DFT results

Crystal	Symmetry	System	Method	Remark	Result	measured
D019 Ti3Sn	P63/mmc	-	r2SCAN meta-GGA	-	D(E) averaged from about 0.2 eV below to about 0.2 eV above E$_{F}$ 0.950 states/eV per atom	-
RuCoGeAl	P4mm	-	MACE-MPA-0 (machine-learned potential)	-	modulus of rigidity (Hill average) 96.57 GPa; Hill-averaged Young's modulus 251.9 GPa; elastic modulus C$_{11}$ 348.1 GPa; elastic modulus C$_{12}$ 157.0 GPa; elastic modulus C$_{13}$ 138.3 GPa; elastic modulus C$_{33}$ 367.5 GPa	-
Hg$_{9}$Co$_{2}$K	P6/mmm	ε = +2% along [1$\bar{1}$00], all other strain components zero	PET-OMat-S (machine-learned potential)	-	strain energy E$_{s}$ 1.518 meV atom⁻¹; uniaxial normal stress (compression negative) 0.915 GPa	-
HgZnAg$_{2}$As$_{2}$S$_{6}$	P1	-	DFT (PBEsol)	doubtful	hole effective mass (harmonic mean over directions) 0.663 m_0	-
antiperovskite Na$_{3}$OCl	-	+2% (111) biaxial strain, out-of-plane dimension fixed	DFT (PBEsol)	-	electron effective mass 0.35 m_0	-
TiZrSrBaO$_{6}$	I$\bar{4}$	-	DFT (PBEsol)	-	cell length a 5.700 Å; unit-cell edge length c 8.117 Å; crystallographic density D$_{x}$ 5.793 g/cc; ⟨d$_{NN}$⟩ 2.131 Å	-
ordered Ga$_{0.75}$Al$_{0.25}$N	Cm	+2.4% strain applied along the [001] axis	GLLB-SC	-	calculated smallest direct gap 3.728 eV	Ga0.75Al0.25N (alloy, P63mc): band gap 3.95 eV (film, 106 nm, 300 K, spectroscopic ellipsometry)
Ag5CuSn2	Pmm2	-	r2SCAN+rVV10	doubtful: it includes the strain energy of another functional's geometry	E$_{f}$ 0.06 eV atom⁻¹	-
GeSiN$_{2}$O	P2$_{1}$	under biaxial strain of -3% in the (100) plane	DFT (PBE)	-	volume per atom 12.6 Å3/atom	-
HfTiO4	I-4m2	+0.75% biaxial strain in the (001) plane	GLLB-SC	-	calculated energy band gap 4.26 eV	HfTiO4 (orthorhombic, Pbcn): optical gap 3.42 eV (film, as deposited, indirect allowed transition, XPS Hf:Ti 0.48:0.52, optical absorption)
zincblende GaP	F$\bar{4}$3m	-	HSE06@PBE	-	calculated smallest direct gap 2.431 eV	smallest direct gap 2.8 eV
Mn$_{3}$Ge	Pm$\bar{3}$n	+1% strain applied along the [001] axis	DFT (PBEsol)	-	crystallographic density D$_{x}$ 8.794 g/cc; ⟨d$_{NN}$⟩ 2.299 Å; shortest center-to-vertex distance in the Mn coordination polyhedron 2.222 Å; maximum distance from Mn to its first-shell neighbors 2.755 Å; mean transverse strain ε$_{trans}$ -0.309 %	-
Ta$_{4}$HfC$_{5}$	Immm	-	DFT (PBEsol)	-	D(E) averaged from about 0.2 eV below to about 0.2 eV above E$_{F}$ 0.266 states/eV per atom	-
CuAu-I-type GaAs$_{0.5}$Sb$_{0.5}$	-	+1.5% strain applied along the [001] axis	DFT (PBE)	doubtful	uniaxial normal stress (compression negative) 0.979 GPa	-
ordered KCl$_{0.5}$Br$_{0.5}$	R$\bar{3}$m	under biaxial strain of +0.8% in the (0001) plane	DFT (PBE)	-	calculated smallest direct gap 4.467 eV	-
spinel Si$_{3}$N$_{4}$	-	-	MS2	-	structural energy difference relative to the P63/m form 117.6 meV atom⁻¹	-